Experimentally, MgF2 (P42/mnm) has a band gap of 12.0 eV. Calculations on magnesium difluoride [Pbcn, no. 60] with GW (G0W0 from r²SCAN) yield a calculated smallest direct gap of 12.14 eV.

Calculations on Hf4Se7S [Cm, no. 8] with HSE06 yield a calculated smallest direct gap of 1.246 eV.

Calculations on Cs2KRbCa4Sb4 [I4mm, no. 107] with LDA yield a calculated smallest direct gap of 1.431 eV.

Experiment gives In0.8Ga0.2As (alloy, zinc blende, F-43m) a band gap of 0.55 eV (film, 77 K, photoluminescence). Calculations on In4GaAs5 [Imm2, no. 44] (using the In4GaP5 cell parameters) with r²SCAN+rVV10 yield a calculated smallest direct gap of 0.709 eV.

Experiment gives unstrained ScCuO2 (3-layer polytype, R-3m) an optical gap of 3.88 eV (powder, UV-vis absorption spectra). With HSE12, we obtain for 2H-ScCuO2 (uniaxial strain ∥ [1-100]: -3%, transverse dimensions constant) a calculated smallest direct gap of 4.164 eV.

Calculations on Ga3AlP4 [P-4m2] (-1.5% biaxial strain in the (001) plane) with DD-r²SCANH yield a calculated smallest direct gap of 2.430 eV.

Calculations on Al4PAs3 [P-4m2] with PBE0 yield a calculated smallest direct gap of 2.912 eV.

Calculations on NaLiZnO2 [P3m1, no. 156] with DSH yield a calculated smallest direct gap of 4.895 eV.

Calculations on Ca2SrBr6 [P-62m, no. 189] with HSE06 yield a calculated smallest direct gap of 5.032 eV.

With HSE06, we obtain for PtTeCl2 [P2_1/m, no. 11] a calculated smallest direct gap of 2.328 eV.

Calculations on BeZn2O3 [Imm2] with LDA yield a calculated smallest direct gap of 1.789 eV.

With revPBE0, we obtain for RbAlSi [P6_3/mmc, no. 194] a calculated smallest direct gap of 1.811 eV.

With WC, we obtain for Sr2AsBr [R-3m, no. 166] (biaxially strained by +2.4% in the (0001) plane) a calculated smallest direct gap of 1.521 eV.

With evGW0@r²SCAN, we obtain for GaBP2 [P-4m2, no. 115] (under 8 GPa pressure) a calculated smallest direct gap of 1.505 eV.

Measurements on unstrained MgSe (zincblende, F-43m) find a band gap of 4.0 eV. With RS-DDH, we obtain for zinc-blende MgSe [F-43m] (+1.5% biaxial strain in the (001) plane) a calculated smallest direct gap of 4.085 eV.

With HSE06, we obtain for KNaAsH [P3m1] (on the lattice of KNaPH) a calculated smallest direct gap of 2.001 eV.

With HSE06, we obtain for Cs2LiAuF6 [I4/mmm, no. 139] (shear strain of +2.25% between the [110] and [001] directions) a calculated smallest direct gap of 3.884 eV.

Calculations on MgCd4Se5 [R3m] with mBJ yield a calculated smallest direct gap of 2.095 eV.

Calculations on Zr2SSeTe2 [R3m, no. 160] with HISS yield a calculated smallest direct gap of 1.499 eV.

Experimentally, BN (hexagonal (layered), P63/mmc) has a smallest direct gap of 6.42 eV (film, 300 K, photocurrent excitation spectroscopy). With TASK, we obtain for BN [F-43m] (+0.8% biaxial strain in the (110) plane) a calculated smallest direct gap of 10.10 eV.

In the lab, unstrained CdF2 (Fm-3m) shows a smallest direct gap of 8.7 eV. Calculations on fluorite cadmium(II) fluoride (uniaxial strain ε = -1.5% along [111]) with GW (G0W0 from HSE06) yield a calculated smallest direct gap of 7.187 eV.

With DD-RSH-CAM, we obtain for CsPbBr3 [R-3c] a calculated smallest direct gap of 3.258 eV.

With HSE06, we obtain for RhGaS [Pmn2_1, no. 31] (uniaxial strain ε = -2% along [010]) a calculated smallest direct gap of 1.167 eV, an energy relative to the unstrained cell of 3.918 meV/atom and a uniaxial stress, positive in tension of -3.838 GPa.

In the lab, unstrained Sb2O3 (Pccn) shows a band gap of 3.32 eV (powder, UV-Vis diffuse reflectance). Calculations on diantimony trioxide [P2_1/c, no. 14] (biaxially strained by -2.4% in the (010) plane) with GW (G0W0 from HSE06) yield a calculated smallest direct gap of 3.911 eV.